With PBEsol, we obtain for intermetallic LiMgIr4Sn4 (Pmm2, No. 25) ((001)-plane biaxial strain: -0.75%) an average volume per atom of 18.2 A^3/atom.
With HSE06, we obtain for YSc2Si4 (Immm) an average volume per atom of 18.3 A^3/atom.
Calculations on CaSSeZn (R3m, No. 160) with PET-MAD-S 1.6 (machine-learned potential) yield an average volume per atom of 26.9 A^3/atom.
Calculations on AgHg2GaS2Se2 (Cm) with r²SCAN yield an average volume per atom of 25.4 A^3/atom.
Calculations on the copper lead arsenide Cu2PbAs2 (I-42d, No. 122) with PBEsol yield an average volume per atom of 21.3 A^3/atom.
Measurements on LaOs2 (Fd-3m) find a volume of 19.29 Å³/atom (diffraction). With PET-OMat-S (machine-learned potential), we obtain for C15 LaOs2 (Fd-3m, No. 227) an average volume per atom of 19.5 A^3/atom.
Calculations on CCuNO (P21/m, No. 11) ((001)-plane biaxial strain: -0.75%) with PET-OMat-S+D3(BJ) (machine-learned potential) yield an average volume per atom of 13.2 A^3/atom.
With PET-OMat-S (machine-learned potential), we obtain for intermetallic Ti2WAl2 (C2/m, No. 12) (external pressure of 5 GPa) an average volume per atom of 15.6 A^3/atom.
As measured, unstrained URhAl (P-62m) has a volume of 18.79 Å³/atom (diffraction). Calculations on URhAl (P-62m) (+2.25% uniaxial strain along [0001]) with PET-OMat-S (machine-learned potential) yield an average volume per atom of 18.7 A^3/atom.
Calculations on GeSiTi (Amm2, No. 38) ((010)-plane biaxial strain: +1.5%) with r²SCAN yield an average volume per atom of 15.4 A^3/atom.
With PBEsol, we obtain for As4BeGe2Hg (Aem2, No. 39) an average volume per atom of 22.4 A^3/atom.
Experimentally, As (R-3m) has a volume of 21.30 Å³/atom (4 K, diffraction). With LDA, we obtain for simple cubic As an average volume per atom of 19.2 A^3/atom.
With PBEsol, we obtain for intermetallic Pd3NiAu2 (P4/mmm, No. 123) (NM calculation) an average volume per atom of 14.6 A^3/atom.
With PBEsol, we obtain for the calcium copper arsenide Ca2Cu3As (R-3m, No. 166) an average volume per atom of 17.1 A^3/atom.
Calculations on La8Sb3As2S3 (C2/m) (+0.5% uniaxial strain along [001]) with PBEsol yield an average volume per atom of 29.1 A^3/atom.
With SevenNet-l3i5 (machine-learned potential), we obtain for LuGaF6 (R-3) an average volume per atom of 15.8 A^3/atom.
With PET-OMat-S (machine-learned potential), we obtain for intermetallic MoRu2 (C2/m, No. 12) (uniaxial strain ε = +2% along [100]) an average volume per atom of 14.6 A^3/atom.
With PET-OMat-S+D3(BJ) (machine-learned potential), we obtain for ordered CdMnS0.5Se1.5 (P1, No. 1) (uniaxial strain ε = +2.4% along [001]) an average volume per atom of 25.8 A^3/atom.
Calculations on Mg4CdTe5 (P3m1) with PBEsol yield an average volume per atom of 33.6 A^3/atom.
Calculations on intermetallic Mo6Ni7 (R-3m, No. 166) (uniaxial strain ε = +2% along [1-100]) with r²SCAN yield an average volume per atom of 12.7 A^3/atom.
With HSE06, we obtain for K2SiH6 (Fm-3m) an average volume per atom of 13.2 A^3/atom.
Calculations on the titanium chromium nitride TiCrN (P4/nmm, No. 129) with SevenNet-l3i5 (machine-learned potential) yield an average volume per atom of 10.4 A^3/atom.
Calculations on ordered W0.75Mo0.25O3 (Pmm2, No. 25) (external pressure of 4 GPa) with CHGNet 0.3.0 (machine-learned potential) yield an average volume per atom of 14.1 A^3/atom.
In experiments on unstrained Ta2Co (I4/mcm), the volume is 15.49 Å³/atom (diffraction). Calculations on intermetallic Ta2Co (I4/mcm, No. 140) (uniaxial strain ε = -1.6% along [001]) with PBEsol yield an average volume per atom of 14.9 A^3/atom.
Calculations on ordered Sr0.5Ca0.5AgAs0.5P0.5 (P-3m1, No. 164) ((0001)-plane biaxial strain: +3%) with HSE06 yield an average volume per atom of 23.9 A^3/atom.
Calculations on intermetallic LuCo (Cmcm, No. 63) with r²SCAN yield an average volume per atom of 18.4 A^3/atom.
Calculations on the calcium ruthenium carbide CaRuC (P4/nmm, No. 129) (external pressure of 3 GPa) with HSE06 yield an average volume per atom of 18.1 A^3/atom.
Calculations on Li4OBr2 (I4/mmm) with revTPSS yield an average volume per atom of 14.5 A^3/atom.
Calculations on the yttrium indium sulfide Y3InS6 (Cmc21, No. 36) (uniaxial strain ε = -1.5% along [100]) with r²SCAN yield an average volume per atom of 23.4 A^3/atom.
Calculations on Ge2Pt2Si (R3m, No. 160) with r²SCAN yield an average volume per atom of 20.8 A^3/atom.
With PET-OMAD-S (machine-learned potential), we obtain for ordered PbSn2ZnSe0.5S3.5 (P1, No. 1) an average volume per atom of 24.3 A^3/atom.
With PET-MAD-S 1.6+D3(BJ) (machine-learned potential), we obtain for N (P42/mnm, No. 136) (external pressure of 1 GPa) an average volume per atom of 18.1 A^3/atom.